Computed values

With DFT (PBEsol), we obtain for Rb₂MgZnF₆ (P4/mmm) (-0.75% biaxial strain parallel to (001)) (remark: doubtful) a hole effective mass m_h* harmonically averaged over directions of 1.146 m_e. With MACE-MPA-0 (machine-learned potential), we obtain for HfTi₆C₂N₅ (R3m) (-1.2% biaxial strain parallel to (0001)) a strain energy per atom of 4.670 meV/atom and an average in-plane stress (tensile positive) of -6.245 GPa. Calculations on Cu3Au-type MnZn₃ with SevenNet-l3i5 (machine-learned potential) (remark: not the ground state) yield a Voigt–Reuss–Hill shear modulus of 24.90 GPa, a Young's modulus (Voigt–Reuss–Hill average) of 69.02 GPa, a C11 of 115.1 GPa, a C12 of 93.42 GPa, a C44 of 43.04 GPa and a ν_H of 0.386. With PET-OMAD-S+D3(BJ) (machine-learned potential), we obtain for BiSeCl (Pnma) an average volume per atom of 25.4 Å^3/atom. With DFT (PBEsol), we obtain for α-Ti (P63/mmc) (remark: without LO-TO splitting) a highest-frequency Γ mode without LO–TO splitting of 192 cm^-1. With MACE-MPA-0 (machine-learned potential), we obtain for Rb₂FBr (P4/mbm) (uniaxial strain ε = +0.5% along [100]) a strain energy per atom of 0.067 meV/atom and a stress along the uniaxial loading direction (positive for tension) of 0.135 GPa. Calculations on Ga₂SiTe (P3m1) (+1% biaxial strain parallel to (0001)) with r2SCAN+rVV10 yield a strain energy per atom of 2.254 meV/atom and an average in-plane stress (tensile positive) of 1.370 GPa. Experiment gives Pd2As (Cmc21) a = 3.245, b = 16.844, c = 6.576 Å (diffraction, on the paper's own axes). Experiment gives unstrained Pd2As (palladoarsenide, P2/m) a density of 10.42 g/cm³ (calculated from X-ray cell). With r2SCAN meta-GGA, we obtain for Pd₂As (Cmc2₁) (-0.75% biaxial strain parallel to (001)) a lattice constant a of 3.380 Å, a unit-cell edge length b of 16.76 Å, a unit-cell parameter c of 6.615 Å, a volumetric mass density of 10.20 g/cm3, an average nearest-neighbour interatomic distance of 2.516 Å and a minimum distance from As to its nearest neighbors of 2.487 Å. Calculations on In₆Te₂Se₃S (Cm) with PBE+D3(BJ) yield an electron effective mass m* of 0.08 m_e. With HSE06 hybrid DFT, we obtain for TaCrN2 (P4/mmm) (+4.5% biaxial strain in the (001) plane, other dimensions held) a calculated band gap of 0.00 eV. With DFT (PBEsol), we obtain for GeSi5 (C2/m) (+3.6% biaxial strain in the (100) plane) an average volume per atom of 21.4 Å^3/atom. Calculations on PtPdSi₂ (Pmn2₁) (uniaxial strain ε = -3% along [010]) with PET-MAD-S 1.6 (machine-learned potential) yield a strain energy per atom of 7.492 meV/atom and a stress along the uniaxial loading direction (positive for tension) of -5.444 GPa. With GW (G0W0@PBE), we obtain for Al₄PAs₃ (Pmm2) (+1% biaxial strain parallel to (001)) a calculated direct band gap of 1.931 eV. Calculations on WMoO6 (P21/m) (+1.5% biaxial strain in the (001) plane) with rev-vdW-DF2 yield a hole effective mass m_h* harmonically averaged over directions of 1.786 m_e, a strain energy per atom of 4.880 meV/atom and an average in-plane stress (tensile positive) of 4.099 GPa. With DFT (PBEsol), we obtain for Rb₂GeS₃ (C2/m) (+1% (100) biaxial strain, out-of-plane dimension fixed) a calculated band gap of 2.18 eV. With rev-vdW-DF2, we obtain for WNbSe₂Te₂ (P3m1) (-1.6% biaxial strain parallel to (0001)) an out-of-plane strain ε_⊥ for the (0001) orientation of 0.775 %.